{"compound": "Ta2O5", "space_group": "Pbam", "method": "SevenNet-0+D3(BJ) (machine-learned potential)", "remark": "doubtful: it relaxed to a cell whose proportions differ from the given one's by over 8%", "volume [A^3/atom]": 17, "experiment": "Ta2O5 (Pmmm): volume 12.73 Å³/atom (diffraction)"}
{"compound": "PbSb2O6-type CaSb2O6(11-20) slab", "system": "thickness t = 7.9 Å", "method": "PBE", "E_vac − E_CBM [eV]": 5.4}
{"compound": "InBP2", "space_group": "R3m", "system": "(11-20) surface, 5.4 Å film", "method": "PBEsol", "ionization energy [eV]": 4.3}
{"compound": "TlGa3Ge4Te4", "space_group": "P1, triclinic", "system": "Zn incorporated on the Ga sublattice (site 2 of 3), 1 of 6 replaced", "method": "PBE+D3(BJ)", "calculated E_LUMO − E_HOMO [eV]": 0.000}
{"compound": "GeTiO3", "system": "Bi substituting for Ge in a sheet, 1 in 6", "method": "PBEsol", "total magnetic moment per cell [μ_B]": 1, "highest spin magnetic moment among all atomic sites [μ_B]": 0.112}
{"compound": "Cs2Pd3S4", "space_group": "Fmmm, orthorhombic", "method": "PBEsol", "volume [A^3/atom]": 26, "experiment": "Cs2Pd3S4 (C2/m): volume 25.94 Å³/atom (diffraction)"}
{"compound": "zinc-blende HfC", "method": "PBEsol", "calculated energy band gap [eV]": 0.2}
{"compound": "ordered In0.5Al0.5As0.5Sb0.5", "space_group": "R3m, rhombohedral", "method": "PBEsol", "volume [A^3/atom]": 23}
{"compound": "ordered BaZr0.5Ti0.5O3", "space_group": "Amm2, orthorhombic", "method": "PBEsol", "volume [A^3/atom]": 14}
{"compound": "In2AsSb", "space_group": "R-3m", "method": "LDA", "N(E) within ~0.2 eV of EF [states/eV per atom]": 0.557, "average Fermi velocity [10⁵ m/s]": 8.050}
{"compound": "ZrO2", "space_group": "Pca21", "system": "(100) surface, 8.0 Å film", "method": "LDA", "calculated energy band gap [eV]": 3.5, "experiment": "bulk ZrO2 (phase not stated): band gap 5.8 eV"}
{"compound": "Mo", "space_group": "Im-3m", "system": "(001) surface, 4.7 Å film", "method": "PBE", "work function φ [eV]": 4.0, "experiment": "work function 4.53 eV (bcc, single crystal, (001) face)"}
{"compound": "LiH2N", "space_group": "C2, monoclinic", "system": "neutral H vacancy (site 1 of 2), cell size N_atoms = 32", "method": "r²SCAN", "calculated max. energy gap near EF [eV]": 1.773, "calculated E_LUMO − E_HOMO [eV]": 1.512}
{"compound": "NaCdO2", "space_group": "R-3m, rhombohedral", "system": "Mn incorporated on the Cd sublattice, doped with 25% manganese", "method": "PBEsol", "remark": "doubtful", "per-atom volume change ΔV/V0 [%]": -5.620}
{"compound": "orthorhombic TiNiSi(100) slab", "system": "thickness t = 12.3 Å", "method": "PBEsol", "remark": "doubtful: it includes the strain energy of another functional's geometry", "specific surface energy [J/m^2]": 3.1}
{"compound": "LaCu2In", "system": "(110) film, about 7 Å thick, with Au for the outermost In", "method": "revPBE", "work function φ [eV]": 2.5}
{"compound": "L10 AuCu(110) slab", "space_group": "P4/mmm, tetragonal", "system": "thickness t = 8.2 Å", "method": "r²SCAN", "work function φ [eV]": 4.9}
{"compound": "Au7Cu", "space_group": "C2/m", "system": "neutral Au vacancy (site 3 of 4), 24-atom cell, Au-rich", "method": "PBE", "formation energy [eV]": 0.6}
{"compound": "AlBNSb", "space_group": "P3m1", "system": "(11-20) surface, 3.4 Å film", "method": "PBEsol", "E_vac − E_CBM [eV]": 3.2}
{"compound": "CsCl-type TiZn(110) slab", "system": "thickness t = 10.9 Å", "method": "optB88-vdW", "work function φ [eV]": 4.6}
{"compound": "ordered Cd0.75Zn0.25S0.75Se0.25", "space_group": "Ima2, orthorhombic", "system": "In incorporated on the Zn sublattice, 1 of 4 replaced", "method": "PBEsol", "unit-cell parameter a [Å]": 8.222, "unit-cell parameter b [Å]": 8.242, "c lattice constant [Å]": 11.64, "average distance from the impurity site to the 4 nearest atoms [Å]": 2.569, "per-atom volume change ΔV/V0 [%]": 2.623}
{"compound": "fluorite-type AuGa2(110) slab", "system": "thickness t = 8.8 Å", "method": "PBE", "remark": "doubtful", "N(E) within ~0.2 eV of EF [states/eV per atom]": 0.365}
{"compound": "NiWO4", "space_group": "P2/c, monoclinic", "method": "r2SCAN+rVV10", "remark": "not the ground state", "highest spin magnetic moment among all atomic sites [μ_B]": 1.640, "experiment": "ordered moment 2.25 μB (for Ni, by neutron diffraction, on a single crystal)"}
{"compound": "Ga2Al2N3As", "space_group": "P3m1, trigonal", "system": "Mg incorporated on the Al sublattice (next to 4 N), 1 of 8 replaced", "method": "SevenNet-l3i5 (machine-learned potential)", "remark": "doubtful: it relaxed to a cell whose proportions differ from the given one's by over 8%", "energy of substitution [eV]": 0.3}
{"compound": "orthorhombic CrB(001) slab", "system": "thickness t = 15.9 Å", "method": "PBEsol", "N(E) within ~0.2 eV of EF [states/eV per atom]": 0.711, "near-EF spin polarization [%]": 5.03}
{"compound": "ordered Al0.5In0.5N(110) slab", "space_group": "P4/mmm, tetragonal", "system": "thickness t = 8.8 Å", "method": "PBEsol", "specific surface energy [J/m^2]": 0.7}
{"compound": "GeBiSb3Te7", "space_group": "P3m1", "system": "neutral Sb vacancy (site 2 of 3), 36-atom cell", "method": "LAK", "calculated max. energy gap near EF [eV]": 0.586, "calculated E_LUMO − E_HOMO [eV]": 0.000}
{"compound": "TiVSi2", "space_group": "Pmmm, orthorhombic", "system": "W incorporated on the vanadium sublattice, doped with 25% tungsten", "method": "PBE", "N(E) within ~0.4 eV of EF [states/eV per atom]": 0.660}
{"compound": "Li2SnN2(11-20) slab", "space_group": "P-3m1, trigonal", "system": "thickness t = 6.5 Å", "method": "r²SCAN", "E_vac − E_CBM [eV]": 3.4}
{"compound": "chalcopyrite LiInSe2(110) slab", "space_group": "I-42d, tetragonal", "system": "thickness t = 8.4 Å", "method": "PBEsol", "calculated direct gap Eg,dir [eV]": 1.849, "experiment": "bulk LiInSe2 (Pna21): band gap 2.86 eV"}
{"compound": "PdPb2(101) slab", "space_group": "I4/mcm, tetragonal", "system": "thickness t = 9.1 Å", "method": "PBE", "N(E) within ~0.2 eV of EF [states/eV per atom]": 0.592}
{"compound": "Ga2NP(100) slab", "space_group": "Pmn2_1, orthorhombic", "system": "thickness t = 7.0 Å", "method": "PBE", "E_vac − E_CBM [eV]": 3.4}